Q: What does MACE-MPA-0 (machine-learned potential) give for Br$_{12}$CsPb$_{4}$Rb$_{3}$ (Pm, No. 6)?
A: The volume is 39.1 Å³ per atom.

Task: estimate the PBEsol+DMFT result for 1T-titanium diselenide.
Answer: maximum long-time d-shell magnetic moment in the paramagnetic phase 0.040 μB, highest instantaneous on-site magnetic moment of the d electrons 1.471 μB and quasiparticle mass enhancement 1.093

Q: What does LDA give for SrAlInSnO6 (R3) (remark: doubtful)?
A: The harmonic average of the effective mass of holes over crystal directions is 2.485 m₀.

Task: estimate the PBEsol result for GaH$_{2}$K (Cmcm, No. 63) (remark: doubtful).
Answer: static k value 9.4

Task: estimate the HSE06 result for AuBiCs$_{2}$ (Cmcm, No. 63).
Answer: calculated band-gap energy 1.29 eV

Task: estimate the PBEsol result for KSe$_{2}$Ta (P$\bar{6}$m2, No. 187) (remark: doubtful).
Answer: mean clamped-ion dielectric constant 11.71, Tr(κ$_{L}$)/3 at 300 K 6.146 W/mK, 300 K lattice thermal conductivity (LTC) transverse to the c axis 7.422 W/mK, lattice thermal conductivity in the c direction at 300 K 3.594 W/mK, average lattice thermal conductivity of the isotopically pure crystal at 300 K 6.253 W/mK and directionally averaged long-wavelength refractive index 3.422

Q: What does HSE06 give for ordered PbS$_{0.6}$Se$_{0.4}$ (R$\bar{3}$m, No. 166)?
A: The formation energy is -0.58 eV atom⁻¹.

Q: What does r²SCAN give for RbPbIrH6 (P3m1) (remark: without LO-TO splitting)?
A: The highest phonon wavenumber at q = 0 (without LO–TO splitting) is 2064 cm⁻¹.

Q: What does RPA@r2SCAN give for CHf$_{3}$N$_{3}$Nb (Immm, No. 71)?
A: The formation energy is -1.48 eV atom⁻¹.

Q: What does HSE06 give for Zr3Ga (Pm-3m)?
A: The average DOS within approximately ±0.2 eV of the Fermi level is 0.523 states/eV per atom and the average band velocity magnitude at E$_{F}$ is 4.523 10⁵ m/s.

Q: What does HSE06 give for Ca$_{3}$MgN (Pm$\bar{3}$m, No. 221)?
A: The bulk modulus B is 45 GPa.

Task: estimate the HSE06 result for Hg$_{5}$S$_{2}$SeTe$_{2}$ (R3m, No. 160).
Answer: volume 30.3 Å³ per atom

Task: estimate the BEEF-vdW result for BaRh2GeP (I4mm).
Answer: volume 21.3 Å³ per atom

Q: What does PET-OMat-S (machine-learned potential) give for ScCo2Pb (Fm-3m) (remark: without LO-TO splitting)?
A: The highest phonon wavenumber at q = 0 (without LO–TO splitting) is 237 cm⁻¹.

Q: What does PBEsol give for HfSeH2 (Pmn21) (+1% uniaxial strain along [100]) (remark: without LO-TO splitting)?
A: The highest phonon wavenumber at q = 0 (without LO–TO splitting) is 1380 cm⁻¹.

Task: estimate the vdW-DF-C09 result for AlAu$_{2}$Pt (I$\bar{4}$m2, No. 119) (remark: doubtful: the cell is unstable against strain in DFT).
Answer: c$_{11}$ 150.1 GPa, c$_{12}$ 255.8 GPa, c$_{13}$ 162.8 GPa, c$_{33}$ 237.0 GPa and c$_{44}$ 43.92 GPa

Task: estimate the r²SCAN result for Al$_{3}$MnRh$_{2}$ (P4/mmm, No. 123).
Answer: unit-cell parameter a 2.926 Å, c-axis lattice parameter 9.371 Å, mass per unit volume 7.074 g/cm^3, nearest-neighbor distance averaged over all atoms 2.582 Å and mean separation ⟨d⟩ between manganese and its 8 closest neighbors 2.632 Å

Q: What does LDA give for Ta4ZnC2S (P-6m2)?
A: The average DOS within approximately ±0.2 eV of the Fermi level is 0.434 states/eV per atom.

Task: estimate the vdW-DF2 result for C$_{4}$Hf$_{2}$NbTa (P2/m, No. 10).
Answer: average DOS within approximately ±0.2 eV of the Fermi level 0.339 states/eV per atom

Task: estimate the SOGGA result for Ag$_{2}$BaMg (R$\bar{3}$m, No. 166).
Answer: volume 27.1 Å³ per atom

Task: estimate the PBEsol result for tetragonal zircon BVO (I4$_{1}$/amd, No. 141) ((001)-plane biaxial strain: -1.6%).
Answer: lowest zone-centre optic mode frequency (negative when imaginary) 37.35 cm⁻¹, mean clamped-ion dielectric constant 5.947, directionally averaged long-wavelength refractive index 2.439 and double refraction (n$_{e}$ − n$_{o}$) 0.363
In experiments on unstrained BiVO4 (phase not stated), the refractive index is 2.45 (at 670 nm, mean index).

Q: What does SCAN+rVV10 give for RbCsMgBrCl3 (I4mm) (+3% biaxial strain in the (001) plane)?
A: The calculated band-gap energy is 5.15 eV.

Task: estimate the HSE06 result for AuKNaP (Ama2, No. 40).
Answer: calculated band-gap energy 1.35 eV

Q: What does HSE06 give for iridium dioxide (IrO$_{2}$) (P4$_{2}$/mnm, No. 136) (uniaxial strain ε = +1% along [100]) (remark: without LO-TO splitting)?
A: The highest phonon wavenumber at q = 0 (without LO–TO splitting) is 767 cm⁻¹.
In experiments on unstrained IrO2 (rutile, P42/mnm), the highest zone-centre phonon is 752 cm⁻¹ (Raman scattering).